Crystal, Symmetry, System, expt., Functional, Remark, Result
ZnCl2, R-3m, -, ZnCl2 (P21/c): volume 25.33 Å³/atom (diffraction), rev-vdW-DF2, -, volume per atom 21.2 Å³/atom
KSbCuO3, Imm2, -, -, r²SCAN, -, E_form -0.94 eV atom⁻¹
Sn2SiGeTe8, Pmmm, -, -, LAK, -, density of states within about 0.4 eV of the Fermi energy 0.641 states/eV per atom
GaAlO3, R32, -2.4% biaxial strain in the (11-20) plane, "GaAlO3 (alloy, R-3c): band gap 6.45 eV (film, XPS energy-loss onset)", GGA-PBEsol, -, calculated electronic band gap 4.23 eV
SnSiO4, F-43m, -, -, GGA-PBE, -, calculated E_g^dir 2.797 eV
zinc-blende AlP, -, -1.2% biaxial strain in the (110) plane, -, GFN1-xTB (tight binding), -, volume per atom 21.2 Å³/atom
Ni3InN, Pm-3m, -, -, GGA-PBE, -, E_form -0.09 eV atom⁻¹
Ti4Co5Ni, P4/mmm, -, -, GGA-PBEsol, doubtful, magnetic moment 0.36 μB/atom